First-principles data

Ta2VP3 (space group P-6, No. 174) by PET-OMat-S (machine-learned potential) -> isotropic shear modulus μ (Hill approximation) 35.19 GPa, Hill Young's modulus EH 97.52 GPa, C11 167.7 GPa, C12 139.8 GPa, C13 103.5 GPa, C33 257.5 GPa
tetragonal cerium(III) vanadate (space group I4_1/amd, No. 141) by SevenNet-l3i5 (machine-learned potential) -> volume per atom 14.6 A^3/atom [experimental value: volume 14.73 Å³/atom (diffraction)]
ZrMoSi2 (space group R-3m, No. 166) by PET-MAD-S 1.6 (machine-learned potential) -> lowest zone-center optical phonon frequency (negative if imaginary) 157.8 1/cm
CaCuNiF6 (space group P-31c, No. 163) by PBE+U -> net magnetization 0.33 Bohr magnetons per atom
cementite (triiron carbide), uniaxially strained by -2% along [001] by SevenNet-0 (machine-learned potential) -> elastic strain energy 2.077 meV/atom, tension-positive uniaxial stress -3.497 GPa
ZrO2 (space group Pbca) by MACE-MPA-0 (machine-learned potential) -> bulk modulus B0 161 GPa [experimental value: bulk modulus 220 GPa (high-pressure orthorhombic-I, powder, isothermal, zero-pressure value from 10-25 GPa data, derivative assumed 5, static compression)]
TiMoS4 (space group P-6m2, No. 187) by PBE+D3(BJ) -> C44 11.75 GPa
hexagonal close-packed nickel by rSCAN (remark: doubtful) -> Fermi velocity averaged over the Fermi surface 2.133 10⁵ m/s
ordered In0.5Ga0.5Sb (space group P3m1, No. 156) by rev-vdW-DF2 -> ΔEf -0.06 eV/atom
ordered In0.25Al0.75N (space group P3m1, No. 156) by DFT (PBEsol) -> ΔEf -1.06 eV/atom
WCrN2 (space group P-3m1, No. 164) by DFT (PBEsol) (remark: doubtful) -> density ρ 12.18 g/cm3, average distance from each atom to its closest neighbor 2.064 Å, lattice parameter along the a axis 2.775 Å, lattice parameter c 5.393 Å, average Cr-site bond length (6 nearest neighbors) 2.034 Å
Sr2ZrHfO6 (space group I4/m, No. 87) by DFT (PBE) -> theoretical VBM–CBM gap 3.82 eV
InAgO (space group Cmme) by DFT (PBE) (remark: doubtful: it relaxed to a cell whose proportions differ from the given one's by over 8%) -> volume per atom 20.7 A^3/atom
ZrVPt2Si2 (space group Pmn21), spins ferromagnetic by DFT (PBE) -> DOS within ~0.4 eV of EF 0.503 states/eV per atom, spin polarization near the Fermi level 23.11 %, highest spin moment of any atom 1.136 μ_B
ordered Sc0.625Al0.375N (space group R-3m, No. 166) by DFT (LDA) -> hole conductivity effective mass (directional harmonic mean) 0.441 m_e
Au3In3N2Bi2 (space group P4mm) by DFT (r2SCAN) -> DOS within ~0.2 eV of EF 0.395 states/eV per atom
rhenium(VI) oxide (space group P6_322, No. 182), biaxial ε∥ = -3%, (0001) plane by DFT (PBE) (remark: without LO-TO splitting) -> highest Γ-point phonon frequency 910 1/cm
BaPbTi2O6 (space group Fm-3m, No. 225) by AM05 -> theoretical min. direct gap 1.852 eV
InGa3P3As (space group Cm, No. 8) by DFT (PBEsol) -> theoretical VBM–CBM gap 0.77 eV
In2Ga3AlN6 (space group P3m1), -0.8% biaxial strain in the (11-20) plane by GFN1-xTB (tight binding) -> volume per atom 14.1 A^3/atom
Tl2Ga2SeTe3 (space group Fmm2, No. 42) by PET-OMAD-S (machine-learned potential) -> volume per atom 28.6 A^3/atom
HfZrMo2N4 (space group Pmm2, No. 25), biaxial ε∥ = +2%, (001) plane by DFT (r2SCAN) -> longest N–neighbour distance in the first coordination sphere 2.280 Å, εzz (z normal to the (001) plane) -1.263 %
Co3Zn2 (space group R-3m, No. 166), NM calculation by DFT (PBE) (remark: doubtful) -> energy relative to the ferromagnetically initialized state 137.2 meV per Co atom
In2Ga5AlN8 (space group P3m1, No. 156) by PET-OMAD-S (machine-learned potential) -> volume per atom 12.3 A^3/atom